Sr₂SnO₄ in the Ruddlesden-Popper structure (stress-free P42/ncm crystal, undistorted RP cell directions, a no longer than b) was studied in DFT (LDA) (remark: this method missed its lab check), where its lattice constant a equals 4.049 Å, its lattice constant b equals 4.049 Å, its lattice constant c equals 12.251 Å and its volume per formula unit equals 100.40 Å³.

layered hexagonal Al₀.₇₅Sc₀.₂₅N doped with 8.33 cat% Y, held flat (pinned to the wurtzite polymorph's (0001) surface mesh, biaxial in-plane strain of 0%, cation disorder from a single Al₃₂Sc₁₂Y₄N₄₈ SQS) was studied in DFT-PBEsol (remark: not checked against measurements), where its lattice constant a equals 3.290 Å and its lattice constant c equals 4.536 Å.

layered hexagonal GaN doped with 25 cat% Sc, held flat (pinned to the wurtzite polymorph's (0001) surface mesh, biaxial in-plane strain of -1%, cation disorder from a single Ga₃₆Sc₁₂N₄₈ SQS) was studied in DFT-PBEsol (remark: not checked against measurements), where its lattice constant a equals 3.236 Å and its lattice constant c equals 4.989 Å.

(Y, Al) co-substituted perovskite CaTiO₃ (6 Y on Ca sites and 6 Al on Ti sites per 8 formula units) (single SQS cell, stress σ = 0, SG Pm, pseudocubic setting with a ≤ b ≤ c) was studied in DFT (LDA) (remark: not checked against measurements), where its lattice constant a equals 3.679 Å, its lattice constant b equals 3.700 Å, its lattice constant c equals 3.707 Å and its volume per formula unit equals 50.44 Å³.

Within DFT (LDA), Y-substituted rutile TiO₂ (8-f.u. supercell, 2 Y_Ti, 1 oxygen vacancy) (lowest-energy configuration found, (101) film coherently strained to SnO₂, space group P1, ideal rutile axes) (remark: not checked against measurements) is found to have a lattice constant a of 4.741 Å, a lattice constant b of 4.733 Å, a lattice constant c of 3.098 Å, a volume per formula unit of 34.57 Å³ and a largest deviation of a cell angle from 90° of 5.9 degrees.

cation-deficient rocksalt Al₀.₆₇Sc₀.₃₃N with 18.8% Ge and 6.25% compensating vacancies on the cation sublattice (zero external stress, random alloy modelled by one Al₂₀Sc₁₆Ge₉N₄₈ SQS) was studied in DFT-PBEsol (remark: not checked against measurements), where its lattice constant a equals 4.251 Å.

Within DFT-HSE06, wurtzite-structure Al₀.₆₇Sc₀.₃₃N with 12.5% cation-site occupancy by hafnium and 4.17% charge-compensating metal-site vacancies (zero external stress, random alloy modelled by one Al₂₄Sc₁₆Hf₆N₄₈ SQS) (remark: not checked against measurements) is found to have a lattice constant a of 3.390 Å and a lattice constant c of 4.787 Å.

Within r²SCAN+rVV10, hexagonal wurtzite Al₀.₆₇Sc₀.₃₃N with a cation-site Ca fraction of 2.08% and an anion-site O fraction of 2.08% (zero external stress, random alloy modelled by one Al₃₁Sc₁₆CaN₄₇O SQS) (remark: not checked against measurements) is found to have a lattice constant a of 3.278 Å and a lattice constant c of 4.987 Å.

Li/Ga co-substituted ZnO in the layered hexagonal phase, kept flat, with cation-site fractions of 4.17% and 4.17%, respectively (zero external stress, random alloy modelled by one Zn₄₄Li₂Ga₂O₄₈ SQS) was studied in DFT (LDA) (remark: not checked against measurements), where its lattice constant a equals 3.365 Å and its lattice constant c equals 4.408 Å.

rutile TiO2 ((101) film at -3% biaxial strain, space group P21/c, the ideal rutile cell's axes) was studied in DFT-PBEsol (remark: not checked against measurements), where its lattice constant a equals 4.531 Å, its lattice constant b equals 4.455 Å, its lattice constant c equals 2.961 Å, its volume per formula unit equals 29.85 Å³ and its largest deviation of a cell angle from 90° equals 2.8 degrees.

NiRhP [P4/nmm, #129] was studied in DFT-r2SCAN, where its lattice constant a equals 3.491 Å and its lattice constant c equals 5.832 Å.

rock salt Al0.83Sc0.17N with In on 16.7% of the cation sites (stress-free, one quasi-random Al32Sc8In8N48 cell) was studied in DFT-r2SCAN (remark: not checked against measurements), where its lattice constant a equals 4.251 Å.

Within DFT-r2SCAN, polar orthorhombic (Pca21) HfO₂ with Sc on 6.25% of the cation sites and compensating vacancies on 1.56% of the O sites ((111) film, equibiaxial strain -2%, one SQS realization, cell contents Hf₃₀Sc₂O₆₃) (remark: not checked against measurements) is found to have a lattice constant a of 5.190 Å, a lattice constant b of 4.991 Å and a lattice constant c of 5.048 Å.

a rutile cell of 8 TiO₂ formula units in which hafnium replaces 4 of the titanium atoms (one SQS realization, zero-stress geometry, s.g. Cm, axes in the parent rutile setting with a ≤ b) was studied in DFT-PBEsol (remark: not checked against measurements), where its lattice constant a equals 4.724 Å, its lattice constant b equals 4.724 Å, its lattice constant c equals 3.083 Å, its volume per formula unit equals 34.40 Å³ and its largest deviation of a cell angle from 90° equals 0.8 degrees.

wurtzite GaN with In on 8.33% of the cation sites ((0001) film at -2% biaxial strain, one quasi-random Ga44In4N48 cell) was studied in r²SCAN+rVV10 (remark: not checked against measurements), where its lattice constant a equals 3.143 Å and its lattice constant c equals 5.272 Å.

Hf₀.₅Zr₀.₅O₂ in the polar orthorhombic Pca2_1 structure with Y replacing 6.25% and Sc replacing 6.25% of the cations, charge-balanced by vacancies on 3.12% of the O sites (zero external stress, random alloy modelled by one Hf₁₄Zr₁₄Y₂Sc₂O₆₂ SQS) was studied in DFT-HSE06 (remark: not checked against measurements; the polar phase is strongly distorted), where its lattice constant a equals 5.229 Å, its lattice constant b equals 5.076 Å and its lattice constant c equals 5.106 Å.

When LiRh2Si2 (P4/mbm) is measured, a = 6.981, c = 2.746 Å (X-ray diffraction). Within DFT-r2SCAN, LiRh₂Si₂ [P4/mbm, #127] is found to have a lattice constant a of 6.989 Å and a lattice constant c of 2.738 Å.

When Na3Pt4Ge4 (I-43m) is measured, a = 7.614 Å. Within DFT-r2SCAN, Na₃Pt₄Ge₄ [I4̄3m, #217] is found to have a lattice constant a of 7.635 Å.

When Au2Bi (Fd-3m) is measured, a = 7.958 Å (maldonite). Au2Bi [Fd-3m] was studied in DFT-r2SCAN, where its lattice constant a equals 8.026 Å.

Within DFT-HSE06, Hf₀.₅Zr₀.₅O₂:Sn (Pca2₁, Sn on 18.8% of cation sites) (zero external stress, random alloy modelled by one Hf₁₃Zr₁₃Sn₆O₆₄ SQS) (remark: not checked against measurements) is found to have a lattice constant a of 5.346 Å, a lattice constant b of 5.026 Å and a lattice constant c of 5.093 Å.

Within DFT-PBEsol, rutile TiO2 with 1 Ce for Ti in 8 formula units (stress-free, space group Cm, the ideal rutile cell's axes a ≤ b) (remark: not checked against measurements) is found to have a lattice constant a of 4.707 Å, a lattice constant b of 4.707 Å, a lattice constant c of 3.025 Å, a volume per formula unit of 33.47 Å³ and a largest deviation of a cell angle from 90° of 2.9 degrees.

Within r²SCAN+rVV10, a (001) superlattice of anatase TiO2 and HfO2 (2 and 2 cation planes in turn, stress-free, space group P21/m, the ideal anatase cell's axes a ≤ b) (remark: not checked against measurements) is found to have a lattice constant a of 3.868 Å, a lattice constant b of 3.911 Å, a lattice constant c of 10.004 Å, a volume per formula unit of 37.81 Å³ and a largest deviation of a cell angle from 90° of 2.1 degrees.

Within DFT-r2SCAN, w-AlN:Gd with Gd at 33.3% of cation sites ((0001) film, equibiaxial strain -3%, one SQS realization, cell contents Al₃₂Gd₁₆N₄₈) (remark: not checked against measurements) is found to have a lattice constant a of 3.255 Å and a lattice constant c of 5.400 Å.

Within DFT (LDA), perovskite SrTiO3 with 4 Ca for Sr in 8 formula units (one quasi-random cell, (110) film clamped to the lattice of SrRuO3, space group Pm, pseudocubic axes a ≤ b) (remark: not checked against measurements; functionals give different space groups; for one orientation of the dopants) is found to have a lattice constant a of 3.803 Å, a lattice constant b of 3.859 Å, a lattice constant c of 3.864 Å and a volume per formula unit of 56.70 Å³.

Within DFT-PBEsol, a rutile TiO₂ supercell (8 formula units) with 1 P substituting for Ti and 1 N for O (lowest in energy of the arrangements tried, relaxed to σ_ij = 0, P1 space group, indexed on the ideal rutile cell with a ≤ b) (remark: not checked against measurements) is found to have a lattice constant a of 4.593 Å, a lattice constant b of 4.673 Å, a lattice constant c of 2.923 Å, a volume per formula unit of 31.34 Å³ and a largest deviation of a cell angle from 90° of 1.8 degrees.

Within DFT-r2SCAN, layered hexagonal (held flat) AlN with Mg on 12.5% of the cation sites and Mo on 4.17% of the cation sites (stress-free, one quasi-random Al40Mg6Mo2N48 cell) (remark: not checked against measurements) is found to have a lattice constant a of 3.331 Å and a lattice constant c of 4.206 Å.

Experimentally, BP (F-43m) has a = 4.54 Å (cubic). Within DFT-PBEsol, zinc blende BP [F4̄3m, #216] is found to have a lattice constant a of 4.521 Å.

Within DFT-r2SCAN, Ti₂AlC [P6₃/mmc, #194] is found to have a lattice constant a of 3.055 Å, a lattice constant c of 13.717 Å and a formation energy (against diamond) of -0.8 eV/atom.

polar orthorhombic (Pca21) HfO₂ with Gd on 12.5% of the cation sites and compensating vacancies on 3.12% of the O sites ((001) film, equibiaxial strain 0%, one SQS realization, cell contents Hf₂₈Gd₄O₆₂) was studied in r²SCAN+rVV10 (remark: not checked against measurements), where its lattice constant a equals 5.256 Å, its lattice constant b equals 5.065 Å and its lattice constant c equals 5.120 Å.

Within DFT-r2SCAN, w-Al₀.₇₅Sc₀.₂₅N:B with B at 8.33% of cation sites ((0001) film, equibiaxial strain -3%, one SQS realization, cell contents Al₃₂Sc₁₂B₄N₄₈) (remark: not checked against measurements) is found to have a lattice constant a of 3.114 Å and a lattice constant c of 5.103 Å.

wurtzite Al₀.₇₅Sc₀.₂₅N with Ca on 18.8% of the cation sites and compensating vacancies on 6.25% of the N sites (zero external stress, random alloy modelled by one Al₂₇Sc₁₂Ca₉N₄₅ SQS) was studied in DFT-HSE06 (remark: not checked against measurements), where its lattice constant a equals 3.499 Å and its lattice constant c equals 4.560 Å.

Within r²SCAN+rVV10, a rocksalt (RS) Al₀.₆₇Sc₀.₃₃N supercell with substitutional doping of 2.08 Ti per 100 cations and 2.08 C per 100 anions (zero external stress, random alloy modelled by one Al₃₁Sc₁₆TiCN₄₇ SQS) (remark: not checked against measurements) is found to have a lattice constant a of 4.220 Å.